1. orthorhombic In2B2N3As [Pmm2, orthorhombic]: HSE06 volume per atom 14 Å³ per atom
2. K3AuI2 [I4/mmm]: PET-MAD-S 1.6 (machine-learned potential) volume per atom 42 Å³ per atom
3. chalcopyrite ZnSnP2 [I-42d], -0.8% uniaxial strain along [001]: PET-OMat-S (machine-learned potential) volume per atom 23 Å³ per atom
4. monoclinic Zn2AlGaP2O2 [Pc, monoclinic]: MACE-MPA-0 (machine-learned potential) volume per atom 16 Å³ per atom
5. rhombohedral Hg5S2Se3 [R3m, rhombohedral]: r2SCAN volume per atom 28 Å³ per atom
6. cubic PtAg3 intermetallic [Pm-3m, cubic], +2% biaxial strain in the (111) plane: LDA volume per atom 16 Å³ per atom
7. monoclinic Ga4Al intermetallic [C2/m, monoclinic]: PET-MAD-S 1.6 (machine-learned potential) volume per atom 17 Å³ per atom
8. BaSiO3 [P212121]: SevenNet-0+D3(BJ) (machine-learned potential) volume per atom 16 Å³ per atom
9. orthorhombic sodium silver chloride Na2AgCl3 [Immm, orthorhombic], -1% biaxial strain in the (001) plane: HSE06 volume per atom 22 Å³ per atom
10. orthorhombic TaPt intermetallic [Pmma, orthorhombic], +2% uniaxial strain along [001]: PBEsol volume per atom 16 Å³ per atom
11. orthorhombic silver iodide AgI [Cmme, orthorhombic]: HSE06+D3(BJ) volume per atom 33 Å³ per atom; vs lab value: AgI (P6mm): volume = 34.45 Å³/atom (diffraction)
12. CuS [P42/mmc]: r2SCAN+D4 volume per atom 18 Å³ per atom; vs lab value: CuS (P63/mmc): volume = 16.82 Å³/atom (55 K, diffraction)
13. Heusler TaRu2Al [Fm-3m]: LDA volume per atom 14 Å³ per atom
14. Pd3S [Cmcm]: PBEsol volume per atom 15 Å³ per atom
15. rhombohedral cesium gold phosphide Cs3Au3P2 [R-3m, rhombohedral], +2.25% uniaxial strain along [11-20]: SCAN+rVV10 volume per atom 32 Å³ per atom
16. tetragonal Cd4GeS5 [I4/mmm, tetragonal]: PET-MAD-S 1.6 (machine-learned potential) volume per atom 20 Å³ per atom